First-principles data

Crystal  Symmetry  Case  Method  Remark  Result  expt.
Y2Pt2Sn  P4/mbm, #127  -  r2SCAN meta-GGA  -  crystal density 10.39 g/cm³; E_compound − E_competing phases 36 meV atom⁻¹; cohesive energy Ec 5.78 eV atom⁻¹; electronic density of states at the Fermi level N(EF) 0.44 per eV per atom  -
Fe3GeTe2 (iron germanium telluride)  P63/mmc, #194  -  r2SCAN meta-GGA  the magnetic order is undecided  net magnetic moment μ 1.18 μ_B/atom  saturation moment per atom = 0.7391 μB (2 K, vibrating-sample magnetometry)
KWSbO6  Ima2  -  r2SCAN meta-GGA  -  net magnetic moment μ 0.00 μ_B/atom  -
SmBi3  P63/mmc  -  r2SCAN+rVV10  -  average volume per atom 30.2 Å³/atom  -
Ba2AuSb  Fm-3m  -  r2SCAN+rVV10  -  bulk modulus 37 GPa  -
BaInSn  P3m1, #156  -  r2SCAN meta-GGA  -  crystal density 5.77 g/cm³; E_compound − E_competing phases 29 meV atom⁻¹; cohesive energy Ec 3.24 eV atom⁻¹; electronic density of states at the Fermi level N(EF) 0.42 per eV per atom  -
CsSbBr6  C2/c  -  r2SCAN meta-GGA  -  average volume per atom 35.9 Å³/atom  -
Na2CaBi2O5  P1, #1  -  r2SCAN+rVV10  -  E_form -1.85 eV atom⁻¹  -
CsLiHfF6  P312, #149  -  HSE06 hybrid DFT  -  E_form -3.58 eV atom⁻¹  -
MgB2O4 (magnesium metaborate)  Ama2, #40  -  r2SCAN meta-GGA  -  shear elastic modulus 120 GPa; Young's modulus 294 GPa  -
BeVF4  Cmcm  -  r2SCAN+U  -  crystal density 3.29 g/cm³  -
NaMn2O4  R-3m, #166  -  r2SCAN meta-GGA  -  crystal density 4.27 g/cm³; cohesive energy Ec 4.70 eV atom⁻¹; electronic density of states at the Fermi level N(EF) 0.066 per eV per atom  -
Na3WCl6  P21/c, #14  -  r2SCAN+rVV10  -  net magnetic moment μ 0.00 μ_B/atom  -
Ba2FeRuO6  I4/mmm  -  r2SCAN+U  -  average volume per atom 13.0 Å³/atom  -
CaAuSn  F-43m, #216  -  r2SCAN meta-GGA  -  net magnetic moment μ 0.00 μ_B/atom  -
Li5MnO4  C2/m, #12  -  DFT (PBE)  -  largest atomic magnetic moment 3.01 μ_B; magnetic polarization J 0.00 T; energy advantage of parallel spin alignment over the best alternative arrangement -12 meV per magnetic atom  -
K2Ni(CO3)2  R-3m, #166  -  r2SCAN+rVV10  -  E_form -1.70 eV atom⁻¹  -
TlAgCdSe2  P2/m, #10  -  r2SCAN+rVV10  -  bulk modulus 41 GPa  -
Cs2PdBr6  I4/mmm  -  r2SCAN+rVV10  -  average volume per atom 32.3 Å³/atom  -
NbS4  C2/m, #12  ISPIN = 1  HSEsol  -  E_form -0.78 eV atom⁻¹  -
ordered Na0.8Li0.2F  I4/mmm, #139  -  DFT (PBE)  -  net magnetic moment μ 0.00 μ_B/atom  -
GdTl8Ge  P4/nmm  -  the learned potential PET-OMATPES, at its own relaxed structure and not DFT's  -  MLIP-relaxed volume 29.68 Å³/atom; MLIP formation energy (MLIP-relaxed structures) -0.124 eV atom⁻¹; energy relative to competing phases from a machine-learning potential at its own optimized geometries 63 meV atom⁻¹  -
cinnabar-type HgSe  P3221  -  HSE06 hybrid DFT  -  theoretical min. direct gap 1.62 eV  HgSe (F-43m): band gap = 0.0 eV (zero-gap material)
α-hafnium metal  -  (0001) surface plane  DFT (PBE)  -  electron work function 4.32 eV  Hf (P63/mmc): work function = 3.6 eV (thermionic)
HgTe (mercury(II) telluride)  F-43m, #216  -  r2SCAN+rVV10  -  bulk modulus 43 GPa  bulk modulus = 43 GPa (zincblende)
K2TiN2  Ibam, #72  ISPIN = 1  r2SCAN+rVV10  -  crystal density 2.82 g/cm³; cohesive energy Ec 4.17 eV atom⁻¹  -
Ge2As4Te3  P-3m1, #164  -  r2SCAN+D4  -  E_form 0.02 eV atom⁻¹  -
CaAuSb  P63mc  -  r2SCAN meta-GGA  -  E_form -0.92 eV atom⁻¹  -
Na2PbP4O12  P4/nbm  -  HSE06 hybrid DFT  -  average volume per atom 13.2 Å³/atom  -
LiMnBO3 (lithium manganese borate)  P-1, #2  -  r2SCAN+U  -  theoretical min. direct gap 3.58 eV  -
NaMnFeF6  P321  -  r2SCAN+U  -  net magnetic moment μ 0.00 μ_B/atom  -
Li5AuO4  Fddd, #70  -  DD-r2SCANH with spin-orbit coupling  -  smallest vertical gap relative to the band gap Eg, both from DD-r2SCANH 0.01 eV  -